crystal, space group, case, functional, remark, result, observed
NaLiTa2O6, R3, -, r2SCAN meta-GGA, -, hole effective mass m_h* harmonically averaged over directions 2.453 mₑ, -
Ti4AlGeC2, P-6m2, "In_Ge center, 1 of 4 replaced", WC, doubtful: it includes the strain energy of another functional's geometry, substitutional energy 0.85 eV, -
AlSb, F-43m, "(110) surface, 4.4 Å film", DFT (PBE), -, electron affinity 3.65 eV, "electron affinity = 3.6 eV ((110) face, photoelectric threshold minus the band gap)"
α-LiAlO2, R-3m, "(11-20) surface, 8.4 Å film", r2SCAN+D4, doubtful: it includes the strain energy of another functional's geometry, surface formation energy 2.48 J m⁻², -
Ga3AlO6, R3, -, PBE+rVV10L, -, theoretical E_g 2.97 eV, "Al0.5Ga1.5O3 (alloy, monoclinic beta, C2/m): band gap = 5.15 eV (film, XPS energy loss onset)"
InGaTe2, P4/mmm, "Pb substituting for In, 12.5% Pb", r2SCAN meta-GGA, -, "near-Fermi-level density of states (DOS, window half-width ≈ 0.4 eV) 0.388 states/eV per atom", -
Sn3GeSi2N8, Pm, -, PET-OMat-S (machine-learned potential), -, G_Hill 51.24 GPa; E_VRH 136.3 GPa, -
LaNi2SnSi, I4mm, "(100) surface, 6.4 Å film", DFT (PBE), -, surface formation energy 1.21 J m⁻², -
GeSi5, C2/m, "neutral Va_Si center (site 1 of 3), periodic cell with 36 atoms", DFT (PBEsol), -, mean outward relaxation of the nearest neighbours around the defect -0.237 Å; largest displacement of a host atom 0.503 Å, -
Ti3Nb3Al2C4, P3m1, -, MACE-MPA-0 (machine-learned potential), -, second-order elastic constant C44 119.0 GPa; Poisson's ratio from the Hill-averaged bulk and shear moduli 0.245, -
alpha-LiGaO2, R-3m, "(11-20) facet, 5.8 Å thin film", DFT (PBE), doubtful: it includes the strain energy of another functional's geometry, surface formation energy 1.39 J m⁻², -
SrSi2, I41/amd, "(110) facet, 7.7 Å thin film", PBE+D3(BJ), -, work function 3.31 eV, -
In6TeSSe4, Cm, "2D form, thickness 1 layer", PBE+D3(BJ), doubtful, electron affinity 4.23 eV, -
Ti4C3N, R-3m, "B_N center, 1 of 4 replaced", r2SCAN meta-GGA, -, "near-Fermi-level density of states (DOS, window half-width ≈ 0.4 eV) 0.165 states/eV per atom", -
NaMoO2, R-3m, "(11-20) facet, 5.6 Å thin film", DFT (PBEsol), -, electron affinity 2.00 eV, -
Sn2Si3Ge5, Cm, "In_Sn center (site 2 of 2), 1 of 6 replaced", DFT (PBE), -, substitutional energy 0.21 eV, -
InGaPSb, P3m1, "Pb_In center, 1 of 9 replaced", DFT-LDA, -, substitutional energy 0.84 eV, -
HfPtS2Se2, Pm, -, DFT-LDA, -, m_e* 0.40 mₑ, -
Mg2CdZnO4, P3m1, -, SCAN, -, theoretical E_g^dir 1.104 eV, -
NiTi2, Fm-3m, "neutral Ti-on-Ni antisite, 24-atom cell, Ti-rich", DFT (PBE), -, formation energy E_f 2.69 eV, -
SrMn2As2, P-3m1, "Al_As center, 1 of 12 replaced", r2SCAN meta-GGA, not the ground state, "near-Fermi-level density of states (DOS, window half-width ≈ 0.4 eV) 0.724 states/eV per atom; spin polarization near the Fermi level -33.49 %; total spin moment per cell 40.44 Bohr magnetons; maximum spin magnetic moment on a single atom 3.784 Bohr magnetons", -
Sb2Te3, R-3m, "2D form, 3L", HSE06+D3(BJ), -, theoretical E_g^dir 0.409 eV, -
monoclinic ZrO2, -, "(001) facet, 7.8 Å thin film", DFT (PBEsol), -, IP 7.16 eV, -
sudburyite (PdSb), P63/mmc, "(10-10) facet, 14.3 Å thin film", DFT (PBE), doubtful, "near-Fermi-level density of states (DOS, window half-width ≈ 0.2 eV) 0.506 states/eV per atom", -